Calculated properties

Task: estimate the GW (G₀W₀@PBEsol) result for C7H6As2 (P2_1).
Answer: theoretical minimum vertical band gap 3.519 eV

Q: What does DFT-HSE06 give for ordered CdS0.5Se0.5 (R-3m) (+4.5% shear strain between [1-100] and [11-20])?
A: The theoretical minimum vertical band gap is 0.692 eV, the E_strained − E_unstrained is 4.746 meV atom⁻¹ and the shear stress is 1.592 GPa.

Q: What does DFT-HSE06 give for bismuth sesquioxide (P-42_1c) (-0.5% biaxial strain in the (001) plane)?
A: The theoretical minimum vertical band gap is 2.629 eV.
In the lab, unstrained Bi2O3 (β, tetragonal, P-421c) shows a band gap of 2.58 eV.

Task: estimate the GLLB-SC result for Ga2In4Se5S (P3m1).
Answer: theoretical minimum vertical band gap 1.263 eV

Q: What does LAK give for BiAgF4 (Pmn2_1)?
A: The theoretical minimum vertical band gap is 2.668 eV.

Task: estimate the DFT-HSE06 result for Cu2ScLuO2Se2 (P4mm) (-4.5% uniaxial strain along [110], other dimensions held).
Answer: theoretical minimum vertical band gap 2.567 eV and median energy of optical transitions 6.527 eV

Task: estimate the DFT-HSE06 result for Ba5N4 (Cmce).
Answer: theoretical minimum vertical band gap 1.381 eV

Task: estimate the DFT-r2SCAN result for an isolated sheet of dibismuth tritelluride.
Answer: theoretical minimum vertical band gap 1.415 eV

Task: estimate the LAK result for SnZnP14 (Pnma).
Answer: theoretical minimum vertical band gap 1.691 eV
In experiments on it, the band gap is 1.6 eV.

Q: What does DFT (LDA) give for GaCuP2Se6 (P-31c) (remark: doubtful: the gap is so narrow that the bands may be crossed or inverted)?
A: The theoretical minimum vertical band gap is 0.119 eV.

Task: estimate the CAM-B3LYP result for Zn2HgCdS4 (Pm).
Answer: theoretical minimum vertical band gap 4.708 eV

Task: estimate the DFT-HSE06 result for lead monosulfide (Amm2) (+1.5% biaxial strain in the (001) plane, other dimensions held).
Answer: theoretical minimum vertical band gap 1.353 eV, E_strained − E_unstrained 0.940 meV atom⁻¹ and mean in-plane normal stress in the tension-positive convention 0.393 GPa
Experiment gives unstrained PbS (rocksalt, Fm-3m) a smallest direct gap of 0.41 eV (300 K, direct).

Task: estimate the DFT-HSE06 result for Cd2HgTe3 (Imm2).
Answer: theoretical minimum vertical band gap 1.039 eV

Task: estimate the DFT-HSE06 result for Na2CsAs (Pmmn).
Answer: theoretical minimum vertical band gap 0.789 eV

Task: estimate the DFT-HSE06 result for ordered ZnS0.25Se0.75 (Amm2) (-1.5% uniaxial strain along [010]).
Answer: theoretical minimum vertical band gap 2.527 eV

Q: What does DFT-PBEsol give for SnGeSi4N8 (Pm)?
A: The theoretical minimum vertical band gap is 2.831 eV.

Q: What does GW (G₀W₀@r2SCAN) give for NaF5 (I4_1/amd) (at 20 GPa)?
A: The theoretical minimum vertical band gap is 2.029 eV and the median energy of optical transitions is 2.351 eV.

Q: What does DFT (LDA) give for C16H10ZnN4O2 (P-1)?
A: The theoretical minimum vertical band gap is 2.550 eV.

Task: estimate the DFT-HSE06 result for CdNb2O6 (Pbcn).
Answer: theoretical minimum vertical band gap 5.219 eV

Task: estimate the DFT (LDA) result for Bi2TeO6 (Aea2).
Answer: theoretical minimum vertical band gap 1.233 eV

Q: What does DFT-HSE06 give for Hg3ZnSTe3 (Pmm2)?
A: The theoretical minimum vertical band gap is 0.180 eV.

Task: estimate the rVV10 result for C5RuSe5 (C2/c).
Answer: theoretical minimum vertical band gap 1.117 eV

Q: What does DFT-HSE06 give for Sn2CdPbSeS3 (Cm)?
A: The theoretical minimum vertical band gap is 1.033 eV.

Q: What does DFT-HSE06 give for Tl4F3Br (Pmmm)?
A: The theoretical minimum vertical band gap is 2.608 eV and the direction-averaged hole mass m_h (harmonic mean) is 0.393 m₀.